{"formula": "PdPt2Si3", "sg": "P4mm", "xc": "TPSS", "remark": "doubtful: it includes the strain energy of another functional's geometry", "formation energy [eV atom⁻¹]": -0.6}
{"formula": "Fe2SeTe", "case": "sheet", "xc": "PBEsol", "average two-dimensional elastic modulus E_2D [N/m]": 69.39, "maximum local spin moment [Bohr magnetons]": 1.727}
{"formula": "HfTi4Se10", "sg": "P-3m1", "case": "+1.6% equibiaxial strain in (0001), other strain components zero", "xc": "PBE+D3(BJ)", "remark": "doubtful: the average over energy may be far from the value at the Fermi level itself, and can even change the other way", "N(E) within ~0.4 eV of E_F [states/eV per atom]": 0.292}
{"formula": "Hf4SnGeSi2O16", "sg": "P-4m2", "case": "+1.5% biaxial strain in the (001) plane", "xc": "PBE", "strain along the (001) plane normal [%]": -1.004}
{"formula": "CsPbClI2", "sg": "Pmmm", "xc": "PET-OMat-S (machine-learned potential)", "minimum optical phonon frequency ω_min at the Γ point (imaginary modes negative) [cm-1]": -32.45}
{"formula": "IrPtNi2Si4", "sg": "Pm", "case": "(100) in-plane biaxial strain of +1%", "xc": "PBE", "unit-cell parameter a [Å]": 5.291, "lattice parameter b [Å]": 3.529, "c [Å]": 5.934, "density [g/cm³]": 9.248, "average nearest-neighbor distance [Å]": 2.375, "min. Ir–1NN distance [Å]": 2.346}
{"formula": "CdHgPBr", "sg": "Pmm2", "case": "+1% uniaxial strain along [010]", "xc": "HSE06@PBE", "calculated band gap [eV]": 1.6}
{"formula": "CoPt2Ni", "sg": "Cm", "case": "uniaxially strained by -1.5% along [100], zero transverse strain", "xc": "PBE", "net spin moment [μB/atom]": 0.8}
{"formula": "AgNiAlF6", "sg": "P321", "xc": "r2SCAN", "net spin moment [μB/atom]": 0.2}
{"formula": "GeSi3", "sg": "P3m1", "case": "+2% equibiaxial strain in (10-10), other strain components zero", "xc": "PBE", "average nearest-neighbor distance [Å]": 2.413, "min. Si–1NN distance [Å]": 2.402, "distance from Si to its farthest first-shell neighbor [Å]": 2.487}
{"formula": "NaGaI4", "case": "nanosheet", "xc": "PBE", "valence band maximum below the vacuum level [eV]": 6.2}
{"formula": "TaCrN2", "sg": "Imm2", "xc": "r2SCAN", "formation energy [eV atom⁻¹]": -0.9}
{"formula": "beta-quartz silica", "case": "(0001) in-plane biaxial strain of +1.5%", "xc": "BKS (force field)", "atomic volume [Å^3/atom]": 14, "observed": "unstrained SiO2 (P6222): volume = 13.23 Å³/atom (diffraction)"}
{"formula": "Sn2ZrTiO6", "sg": "P4mm", "xc": "PBEsol", "atomic volume [Å^3/atom]": 13}
{"formula": "Sr2LuVO6", "sg": "Fm-3m", "xc": "PBE+U", "atomic volume [Å^3/atom]": 13}
{"formula": "HZO (HfZrO4)", "sg": "Pc", "case": "(001) in-plane biaxial strain of -1.5%", "xc": "PET-MAD-S 1.6 (machine-learned potential)", "ΔE vs. the undeformed cell [meV atom⁻¹]": 7.591, "average in-plane stress (σ_xx + σ_yy)/2 (tensile > 0) [GPa]": -7.375}
{"formula": "antifluorite beryllium carbide", "case": "-1.5% uniaxial deformation along [110]", "xc": "PBE", "calculated band gap [eV]": 1.1}
{"formula": "Sc2AgCuCl8", "sg": "P-4", "case": "(110) in-plane biaxial strain of +1.5%", "xc": "PBEsol", "remark": "doubtful", "hole effective mass (harmonic mean over directions) [m_0]": 5.715}
{"formula": "ZnHfO3", "sg": "R3c", "case": "(11-20) in-plane biaxial strain of -2%", "xc": "PBE", "atomic volume [Å^3/atom]": 12}
{"formula": "Co3Ti2Si4", "sg": "P-3m1", "xc": "MACE-MPA-0 (machine-learned potential)", "minimum optical phonon frequency ω_min at the Γ point (imaginary modes negative) [cm-1]": 98.33}
{"formula": "rhombohedral barium titanate", "xc": "PBE", "remark": "without LO-TO splitting", "maximum zone-center phonon frequency (no LO-TO splitting) [cm-1]": 553, "observed": "highest zone-centre phonon = 522 cm⁻¹ (single crystal, Raman scattering)"}
{"formula": "Ni2Cu5", "sg": "R-3m", "case": "+2.4% equibiaxial strain in (0001), other strain components zero", "xc": "LDA", "average nearest-neighbor distance [Å]": 2.479, "min. Cu–1NN distance [Å]": 2.472, "distance from Cu to its farthest first-shell neighbor [Å]": 2.523}
{"formula": "CoRuSi2", "sg": "P4mm", "case": "pressurized to 12 GPa", "xc": "PBE", "unit-cell parameter a [Å]": 3.026, "c [Å]": 5.126, "density [g/cm³]": 7.649, "average nearest-neighbor distance [Å]": 2.304, "min. Ru–1NN distance [Å]": 2.385, "distance from Ru to its farthest first-shell neighbor [Å]": 3.026}
{"formula": "MgZnO2", "sg": "R-3m", "case": "+3% uniaxial deformation along [11-20]", "xc": "PBEsol", "calculated band gap [eV]": 2.1, "observed": "Mg0.5Zn0.5O (alloy): band gap = 4.5 eV (film, metastable solid solution)"}
{"formula": "CoAg3", "sg": "Pmmm", "xc": "r2SCAN", "calculated band gap [eV]": 0.0}
{"formula": "beta-cobalt", "xc": "PBE", "bulk modulus [GPa]": 224, "observed": "bulk modulus = 187 GPa (fcc)"}
{"formula": "Sn2GeTe3", "sg": "P-3m1", "case": "(10-10) in-plane biaxial strain of +1.6%", "xc": "PBEsol", "c [Å]": 10.84, "density [g/cm³]": 6.480, "average nearest-neighbor distance [Å]": 3.059, "min. Te–1NN distance [Å]": 2.983, "distance from Te to its farthest first-shell neighbor [Å]": 3.151, "strain along the (10-10) plane normal [%]": -1.259}
{"formula": "rhombohedral bismuth", "sg": "R-3m", "case": "-1.5% equibiaxial strain in (0001), other strain components zero", "xc": "r2SCAN", "average nearest-neighbor distance [Å]": 3.054, "min. Bi–1NN distance [Å]": 3.054, "distance from Bi to its farthest first-shell neighbor [Å]": 3.583}
{"formula": "WZ indium phosphide", "case": "(11-20) in-plane biaxial strain of -3%", "xc": "GFN1-xTB (tight binding)", "ΔE vs. the undeformed cell [meV atom⁻¹]": 17.15, "average in-plane stress (σ_xx + σ_yy)/2 (tensile > 0) [GPa]": -3.397}
{"formula": "YPd4B", "sg": "P6/mmm", "xc": "LAK", "remark": "doubtful: it includes the strain energy of another functional's geometry", "formation energy [eV atom⁻¹]": -0.5}
{"formula": "InGa5P3As3", "sg": "Cm", "case": "-1.5% biaxial strain in the (001) plane", "xc": "PBEsol+D3(BJ)", "electron effective mass m* [m_0]": 0.10}
{"formula": "InGaTe2", "sg": "R-3m", "xc": "PET-OMat-S (machine-learned potential)", "formation energy [eV atom⁻¹]": -0.3}